Calculated properties

## TiZnF6 (Fm-3m, cubic), -1.5% biaxial strain in the (001) plane
GLLB-SC results
theoretical band gap: 7.01 eV

## CaLiN (P42/mmc, tetragonal)
N12-SX results
theoretical band gap: 2.03 eV

## CdSbBr (P21/m, monoclinic), on the lattice of CdSbI
rVV10 results
theoretical band gap: 0.00 eV

## TaCa2RbO5 (Immm, orthorhombic)
GW (G0W0 from HSE06) results
theoretical band gap: 5.64 eV

## Mg3BeS4 (Cm, monoclinic)
HSE06 results
theoretical band gap: 4.54 eV

## BaCd2P2 (I4/mmm, tetragonal)
HSE06 results
theoretical band gap: 0.70 eV
lab value: BaCd2P2 (P-3m1): band gap 1.46 eV (powder, photoluminescence)

## AlCsTe2 (C2/c, monoclinic)
HSE06 results
theoretical band gap: 2.79 eV

## MgZnO2 (Pmmn), +3% biaxial strain in the (100) plane
optB88-vdW results
theoretical band gap: 2.09 eV
lab value: Mg0.5Zn0.5O (alloy): band gap 4.5 eV (film, metastable solid solution)